Computed values

Formula & Space group & System & Theory & Electron affinity [eV] & experiment \\
\hline
ZnGeN2 & P21/c & (010) surface, 15.9 Å film & DFT (r2SCAN) & 4.23 & - \\
ZrTiO4 & I-4m2 & (100) surface, 5.8 Å film & hybrid DFT (HSE06) & 3.45 & - \\
trigonal ZnMgO₂(11-20) surface & P3m1, no. 156 & 9.9 Å slab & DFT-LDA & 4.20 & - \\
CdZnS2 & R3m & (11-20) surface, 4.0 Å film & DFT-LDA & 3.92 & - \\
In2AlAs2Sb & Imm2 & (100) surface, 8.7 Å film & DFT (r2SCAN) & 3.83 & - \\
MgSnN2 & P3m1 & (11-20) surface, 6.8 Å film & hybrid DFT (HSE06) & 4.49 & - \\
orthorhombic GeS & - & free-standing 2D crystal, 2-layer & rev-vdW-DF2 & 3.70 & GeS (Pnma): electron affinity 4.11 eV (photoemission ionisation energy minus band gap) \\
orthorhombic Ga₂SeS(100) surface & Pmn2₁, no. 31 & 9.3 Å slab & DFT-LDA & 4.25 & - \\